crystal; symmetry; system; method; remark; result; expt.
rhombohedral La2CoMnO6; -; -; r2SCAN+U; -; "mass density 6.86 g/cm³; ΔE vs. competing phases -34 meV atom⁻¹"; -
K2AuAs; Cmcm; -; HSE; -; "computed minimum direct band gap 1.56 eV; mass density 4.80 g/cm³"; -
Ba2BiVO6; Cmc2_1; -; GGA-PBEsol; -; "maximum longitudinal piezoelectric stress coefficient 0.38 C m⁻²; maximum longitudinal piezoelectric strain coefficient 3.9 pC/N; g_33,max 31.6 mV m/N; largest shear component of the piezoelectric tensor d_ij 14.5 pC/N; hydrostatic piezoelectric strain constant 6.7 pC/N; max. k_t² 0.9 %"; -
Y2MgTlPb2; Immm; -; GGA-PBEsol; -; "Allen–Dynes logarithmic average frequency 9.2 meV; defect-free London length λ_L 63 nm; superconducting coherence length in the clean limit 3564 nm; product λ⟨ω²⟩ of EPC constant and mean square phonon frequency 58 meV²"; -
KCuThS3; Cmcm; -; r²SCAN; without LO-TO splitting; top zone-centre optical mode 335 cm⁻¹; -
LiCd4P3; R-3m; temperature: 300; PET-OMAD, anharmonic (SCPH), static frequency at 300 K (on a structure that the potential relaxed and DFT didn't); -; static frequency of the lowest Γ-point optical phonon at room temperature from SCPH with a machine-learned potential -15 cm⁻¹; -
SnPO3F3; P2/c; -; r2SCAN+rVV10; -; ΔE_Q(¹¹⁹Sn) 2.62 mm/s; -
BaPtAs2; Cmcm; -; r²SCAN; -; E_form -0.97 eV per atom; -
MgH2; R3; -; r²SCAN; -; E_form -0.21 eV per atom; MgH2 (P42/mnm): formation enthalpy -75.31 kJ/mol, or -0.2602 eV/atom
Ac2CuSe; Cmcm; -; r²SCAN; -; E_form -1.09 eV per atom; -
RbTl2F3; I4/mmm; -; r2SCAN+rVV10; -; ΔE vs. competing phases 41 meV atom⁻¹; -
KAgSe; P4/nmm; -; r2SCAN, of the electrons alone; -; "optical anisotropy Δn 0.252; refractive index n 2.349"; -
Hg2CdBr6; C222; -; HSE; -; computed minimum direct band gap 2.77 eV; -
Rb2W2O7; P21/c; -; r²SCAN; -; volume 15.5 Å³ per atom; -
NaSbBr2F2; P-1; -; r²SCAN; -; volume 25.1 Å³ per atom; -
BaCuSn2; Cmcm; -; r²SCAN; -; "fraction of incident solar radiation absorbed by a flat surface 47 %; −Re(ε)/Im(ε) at a wavelength of 300 nm 0.26; R(300 nm) 46 %; visible light transmittance of a film 10 nm thick 32 %; reflectivity difference ΔR between polarisations at λ = 300 nm 8 points; principal plasma energy ratio ħω_p,mid/ħω_p,max 0.96"; -
LaSbSiO6; P312; -; an optimally tuned hybrid (PBE-based, with a spin-orbit correction); -; computed smallest vertical gap minus fundamental gap at the optimally tuned hybrid level 0.16 eV; -
LaAu5; F-43m; -; r²SCAN; -; magnetic moment 0.00 μB per atom; -
Cd(OCN)2; P-3m1; -; rev-vdW-DF2; -; "mass density 3.10 g/cm³; ΔE vs. competing phases 171 meV atom⁻¹"; -
BaSr3Ti4O12; Cm; -; r²SCAN; -; "mass density 5.33 g/cm³; E_coh per atom 6.45 eV per atom"; -
β-KBiS2; -; -; HSE; -; computed bandgap 2.10 eV; band gap 1.55 eV (powder, diffuse reflectance)
Li2AlB2; R-3m; -; r2SCAN+rVV10; -; volume 12.3 Å³ per atom; -
Cs2UO4; I4/mmm; temperature: 300; Boltzmann equation in PET-OMat, on a structure that the potential relaxed and DFT didn't; -; "average phonon thermal conductivity at room temperature from Boltzmann transport with an ML potential 3.29 W/(m K); largest principal value of the lattice thermal conductivity tensor at room temperature (machine learning interatomic potential, phonon BTE) 4.52 W/(m K); κ_L along the lowest-κ direction at room temperature (MLIP, BTE) 0.85 W/(m K); ratio of κ_L along the most conductive direction to that along the least conductive at room temperature (Boltzmann transport, ML interatomic potential) 5.32; κ_L,avg (300 K, isotopically pure, BTE, MLIP) 3.31 W/(m K); phonon ⟨Γ/ω⟩ at room temperature (MLIP, BTE) 3.4 %"; -
Ba2PbWO6; R-3; -; a calculation of effective masses (r2SCAN on HSE06's structure, without spin-orbit coupling); -; "⟨m_h*⟩ (r²SCAN) 0.50 m0; m*_DOS,e 1.54 m0; lightest principal electron mass 0.70 m0; electron effective mass in the heaviest direction 0.70 m0; vertical energy gap from the conduction band edge to the next band up 0.42 eV; density of states effective mass of holes m_dh 1.01 m0"; -
KMgP; P4/nmm; -; r2SCAN+rVV10 with independent particles and HSE06's gap, where absorption reaches 1 per μm; by direct transitions alone, 0.09 eV above the indirect gap; threshold energy hν for an absorption coefficient of 1 per micron 2.66 eV; -
B3AsSe6; Pa-3; -; r²SCAN; -; magnetic moment 0.00 μB per atom; -
YZrTaO6; Cc; -; r2SCAN, averaged at 300 K; -; direction-averaged hole mass 1.79 m0; -
SbSeI; Pnma; -; r2SCAN+D4; -; computed Kane energy at the minimum direct band gap 0.50 eV; -
PbV2O6; P-3; -; G0W0@r2SCAN (with r2SCAN's spin-orbit coupling added); -; "computed direct bandgap E_g,dir (G0W0 with SOC) 3.33 eV; computed minimum direct gap minus fundamental gap from G0W0 with spin-orbit coupling 0.47 eV"; -
Cs2ThO3; Cmc2_1; -; r²SCAN; -; magnetic moment 0.00 μB per atom; -
Hf2PS; P-6m2; -; linear response in PBEsol; -; dimensionless e-ph coupling constant 0.47; -
KCeIO6; P312; -; r²SCAN; -; computed bandgap 2.21 eV; -